We ran DFT-r2SCAN on marcasite-type RuP2 in Pnnm and found that its calculated least direct gap is 1.10 eV.

When orthorhombic OsB2 in Pmmn is calculated with r2SCAN+D4, the bulk modulus is 330 GPa. Measurements on it find a bulk modulus of 365 GPa (X-ray diffraction under pressure).

When BaMn2Sb2 in I4/mmm is calculated with DFT-r2SCAN, the spin moment of Mn is 4.15 μB. Experimentally, it has an ordered moment of 3.83 μB (for Mn, at 6 K, by neutron diffraction, on a single crystal).

When layered Cs3Sb2I9 (cell and ions relaxed in r2SCAN+rVV10) is calculated with DD-RSH-CAM with spin-orbit coupling, the calculated band gap is 2.1 eV. Experiment gives Cs3Sb2I9 (P-3m1) a band gap of 2.05 eV (layered perovskite).

When Rb3Ta2AsS11 in Cc, monoclinic is calculated with DFT-r2SCAN, the lattice constant a is 14.646 Å, the lattice constant b is 13.159 Å, the lattice constant c is 9.747 Å and the cell angle β is 98.63 degrees.

We ran PBEsol+U, on the crystal relaxed again in that, with a U of 3.9 eV on Mn on TbMnO3 in Pnma (remark: the highest of several in any direction) and found that its LO phonon at Γ is 671 cm⁻¹.

We ran optB86b-vdW on AlB2-type TaB2 and found that its isotropic shear modulus is 196 GPa, its isotropic Young's modulus is 485 GPa, its isotropic Poisson's ratio is 0.238, its elastic constant C11 is 599 GPa, its elastic constant C12 is 142 GPa and its elastic constant C13 is 216 GPa. In experiments on TaB2 (P6/mmm), the shear modulus is 228 GPa (powder) and the Young's modulus is 550 GPa.

We ran DFT-r2SCAN on P-phase NaNbO3 and found that its lattice constant a is 5.503 Å, its lattice constant b is 5.579 Å and its lattice constant c is 15.452 Å. Measurements on it find a = 3.915 Å (perovskite, on the paper's own axes).

When cristobalite-type BPO4 in I-4, tetragonal (based on the r2SCAN crystal structure) is calculated with CAM-B3LYP, the calculated band gap is 12.8 eV.

When AlTi4N3 MAX phase is calculated with BEEF-vdW (remark: the same as without the splitting, since it is a metal in BEEF-vdW), the highest phonon at Γ with LO-TO splitting is 591 cm⁻¹.

We ran DD-r2SCANH on In4Te3 in Pnnm, orthorhombic (cell and ions relaxed in r2SCAN+rVV10) (remark: without spin–orbit coupling, which may invert its bands) and found that its calculated band gap is 0.5 eV. Experimentally, it has a band gap of 0.48 eV.

When KYbSiS4 in P2_1, monoclinic is calculated with B3LYP, the calculated band gap is 1.8 eV. When KYbSiS4 (monoclinic) is measured, the band gap is 2.34 eV (single crystal).

We ran r2SCAN+rVV10 on CrSi in P2_13, cubic and found that its lattice constant a is 4.610 Å. As measured, it has a = 4.629 Å (B20 (FeSi type), X-ray diffraction).

When hauerite (MnS2) in Pa-3, cubic is calculated with rev-vdW-DF2, the bulk modulus is 146 GPa. As measured, it has a bulk modulus of 76 GPa (hauerite, powder, isothermal, static compression).

When TiOCl in Pmmn, orthorhombic is calculated with optB88-vdW, the volume is 16 Å³/atom. Measurements on it find a volume of 17.14 Å³/atom (diffraction).

When rhombohedral NiS is calculated with revPBE, the net moment is 0.0 μB/atom.